First-principles data

Task: estimate the mBJ result for Tl2SnCd2Te4 in C2/m.
Answer: calculated energy band gap 1.00 eV

Task: estimate the revPBE0 result for PbSe₄Sn₃ in Cmmm.
Answer: calculated energy band gap 0.38 eV

Task: estimate the N12-SX result for CsN₂Ta in Fd3̄m (cell parameters taken from CsVN₂).
Answer: calculated energy band gap 4.06 eV

Task: estimate the GGA-PBEsol result for BaCd₂ in Fd3̄m.
Answer: calculated energy band gap 0.00 eV

Q: What does HSE give for SrCaCdGa in F-43m?
A: The calculated energy band gap is 0.00 eV.

Q: What does HISS give for AlCa₃ in Pm3̄m?
A: The calculated energy band gap is 0.00 eV.

Q: What does LDA give for CaLa₂Ru in P4/mmm?
A: The calculated energy band gap is 0.00 eV.

Measurements on unstrained MoP (P-6m2) find a band gap of 0 eV (a metal, no gap).
Q: What does HSE give for MoP in P6̄m2 (strained +2.25% in shear between [112̄0] and [11̄00])?
A: The calculated energy band gap is 0.00 eV.

Q: What does HSE give for CoHf₂V₃ in R3̄m (ε_[112̄0] = -2%, uniaxial)?
A: The calculated energy band gap is 0.00 eV.

Q: What does r²SCAN give for Cu2SnGeP4 in I-4?
A: The calculated energy band gap is 0.00 eV.

Q: What does OFR2 give for MgSn₅ in P6̄2m?
A: The calculated energy band gap is 0.00 eV.

Task: estimate the HSE result for CaCu₂Pb₂Sc in P3̄m1 ((0001) in-plane biaxial strain of +0.5%).
Answer: calculated energy band gap 0.00 eV

Task: estimate the rev-vdW-DF2 result for Mg2PSb3 in Cmc21 (remark: doubtful: the gap is so narrow that the bands may be crossed or inverted).
Answer: calculated energy band gap 0.13 eV

Task: estimate the AM05 result for SrCaSe6 in P-4 (on the lattice of SrCaS6).
Answer: calculated energy band gap 0.41 eV

In experiments on unstrained WO3 (P21/c), the band gap is 2.7 eV (indirect).
Q: What does GW (G0W0@PBE) give for WO3 in P4/nmm (+3% shear strain between [001] and [110])?
A: The calculated energy band gap is 1.58 eV.

Q: What does HSE give for Ba2Te2SeS in P1 (-1.2% biaxial strain in the (001) plane)?
A: The calculated energy band gap is 1.28 eV.

Task: estimate the AM05 result for AuNbRh in I4mm.
Answer: calculated energy band gap 0.00 eV

Task: estimate the HISS+SOC result for RhRu₃ in P6₃/mmc.
Answer: calculated energy band gap 0.00 eV

Q: What does r²SCAN give for ordered InP₀.₇₅As₀.₂₅ in R3̄m?
A: The calculated energy band gap is 0.00 eV.

Task: estimate the HSE result for HRbSn in P2₁/m (cell parameters taken from KSnH).
Answer: calculated energy band gap 1.03 eV

Task: estimate the RS-DDH result for BrCaF in F4̄3m.
Answer: calculated energy band gap 8.52 eV

Task: estimate the HSE result for Si2GeC in P-4m2.
Answer: calculated energy band gap 0.00 eV

Q: What does HSE give for HfN₄RuZr₂ in P6̄m2?
A: The calculated energy band gap is 0.00 eV.

Q: What does r2SCAN+D4 give for CdMg₂Te₅Zn₂ in I4̄m2?
A: The calculated energy band gap is 1.94 eV.

Task: estimate the rSCAN result for AuMgPdZn in F4̄3m.
Answer: calculated energy band gap 0.00 eV

Task: estimate the DD-r2SCANH result for K2Ca2BiAs in P4mm (+0.75% biaxial strain in the (001) plane).
Answer: calculated energy band gap 2.20 eV

Q: What does HSE give for V2PdSi2 in Immm?
A: The calculated energy band gap is 0.00 eV.

Task: estimate the r²SCAN result for BaNiSn₃ in I4mm.
Answer: calculated energy band gap 0.00 eV

Task: estimate the HSE result for Be₄CdSe₆Zn in P1.
Answer: calculated energy band gap 3.48 eV

Task: estimate the r2SCANh result for InGa2AlSb3As in Amm2.
Answer: calculated energy band gap 0.71 eV

Q: What does HSE06+D3(BJ) give for ordered GaSe₀.₅S₀.₅ in R3m?
A: The calculated energy band gap is 2.07 eV.

Task: estimate the HSE result for Ba₂CaS₃ in Immm (cell parameters taken from Ba₂SrS₃).
Answer: calculated energy band gap 3.16 eV